crystal, space group, case, theory, remark, result, experiment
B₃N₂As, R32, -, r²SCAN+rVV10, -, elastic constant C33 25.22 GPa; elastic constant C44 1.11 GPa; Poisson's ratio (Hill average) 0.230, -
Na2MoF6, P-31m, +0.75% biaxial strain in the (10-10) plane, LDA, -, net moment 0.22 μB per atom, -
Ga₄V₅, I4/mmm, -, r2SCAN, -, density 7.041 g/cm³; mean distance to the nearest neighbour 2.582 Å; lattice constant a 8.587 Å; lattice constant c 3.413 Å; mean distance from the Ga site to its 14 nearest neighbours 2.845 Å, -
ordered Sr₀.₅Ca₀.₅P₂, C2, -, HISS+SOC, -, calculated band gap 0.00 eV, -
Sn₄InNi₂Au, P3̄m1, "+1% biaxial strain in the (11-20) plane, other dimensions held", r2SCAN, -, mean distance to the nearest neighbour 2.656 Å; shortest distance from In to its first shell of neighbours 2.695 Å; longest distance from In to its first shell of neighbours 2.695 Å, -
AlGa₅P₂Sb₄, C2, -2.4% biaxial strain in the (001) plane, r2SCAN, -, volume 25.0 Å³ per atom, -
powellite (calcium molybdate), -, +6.75% shear strain between [110] and [001], evGW0@r²SCAN, -, calculated smallest direct gap 6.079 eV, "unstrained CaMoO4 (tetragonal scheelite, I41/a): band gap = 3.79 eV (powder, UV-vis diffuse reflectance)"
Ni₃Ru₂Co₂, R3m, -, SevenNet-l3i5 (machine-learned potential), -, volume 12.0 Å³ per atom, -
V₂CaSrO₇, C2, on the lattice of CaCdV2O7, HSE06, -, mean distance to the nearest neighbour 1.795 Å; mean distance from the Sr site to its 6 nearest neighbours 2.449 Å, -
TcRb₃O₄, I4̄2m, "+2% uniaxial strain along [100], other dimensions held", mBJ, -, mean electron mass 3.37 electron masses, -
CO₂ (carbon dioxide), Pbcn, at 1.5 GPa, HSE06+D3, -, calculated smallest direct gap 8.448 eV, -
CoIrMnGe, F4̄3m, -, HSE12s, -, elastic constant C44 97.58 GPa; largest spin moment on one atom 4.156 μB; Poisson's ratio (Hill average) 0.308; longitudinal speed of sound in a polycrystal 4.730 km/s; transverse speed of sound in a polycrystal 2.491 km/s; elastic Debye temperature 347.1 K, -
HgCu₂SiTe₄, Pmn2₁, -, PBEsol, -, volume 27.4 Å³ per atom, -
Zn₃AuZr₂, R3̄m, -, PBEsol, -, density of states within about 0.2 eV of the Fermi level 1.262 states/eV per atom, -
HgZnPb₂Te₄, Cmmm, -, PBEsol, -, energy of formation -0.18 eV per atom, -
HgCdSeTe, Pmm2, +2% biaxial strain in the (010) plane, LAK, -, "energy relative to the unstrained cell 5.456 meV/atom; mean in-plane stress, positive in tension 1.230 GPa", -
Fe₄C₂AsSe, P6̄m2, -, PBEsol, -, volume 10.7 Å³ per atom, -
Fe₃MnHf₂, R3̄m, -, PBEsol, -, volume 13.5 Å³ per atom, -
C₃Si₇, Cm, +2.4% biaxial strain in the (001) plane, PBEsol, -, volume 13.9 Å³ per atom, -
CuGeF₄, C2/c, at 6 GPa, r2SCAN, -, net moment 0.17 μB per atom, -
anatase titanium dioxide, -, -3% biaxial strain in the (001) plane, WC, -, volume 11.3 Å³ per atom, "unstrained TiO2 (I41/amd): volume = 11.35 Å³/atom (298 K, diffraction)"
KTlBa2Br6, R3, -, HSE06, -, volume 43.6 Å³ per atom, -
CoAg2Cu, P4/mmm, -, SevenNet-0 (machine-learned potential), -, energy of formation 0.30 eV per atom, -
Sn₄VTe₁₀, P3̄m1, -3% uniaxial strain along [11-20], rVV10, -, "density of states within about 0.4 eV of the Fermi level 0.750 states/eV per atom; spin polarisation near the Fermi level 20.51 %; largest spin moment on one atom 1.952 μB; energy relative to the unstrained cell 0.263 meV/atom; uniaxial stress, positive in tension -0.130 GPa", -
SO₂ (sulfur dioxide), P1, -, rev-vdW-DF2, -, lattice constant a 3.883 Å; lattice constant b 4.928 Å; lattice constant c 6.010 Å; density 1.993 g/cm³; mean distance to the nearest neighbour 1.452 Å, SO2 (phase not stated): density = 1.9 g/cm³
Co₂IrRu₃Mo₂, Pmm2, -, SevenNet-0 (machine-learned potential), without LO-TO splitting, top optical phonon 199 cm⁻¹, -
BeCa₃Ge₆, Pm, -, PBEsol, -, energy of formation -0.27 eV per atom, -
Pt₃Rb₂S₄, Fmmm, -3% biaxial strain in the (001) plane, LDA, doubtful, mean electron mass 0.80 electron masses, -
B₇As₃Sb₄, R3, -, HSE06, -, calculated smallest direct gap 2.674 eV, -
Cs₂SiF₆ (cesium hexafluorosilicate), Fm3̄m, -2% biaxial strain in the (111) plane, sX-LDA, -, calculated smallest direct gap 9.406 eV, -
Na₃PTe₄, Pmn2₁, -, r²SCAN+D3(BJ), -, mean electron mass 0.88 electron masses, -
MoB₄ (molybdenum tetraboride), Immm, -, PET-OMat-S (machine-learned potential), -, lowest optical phonon at the zone centre (negative if imaginary) 391.7 cm⁻¹, -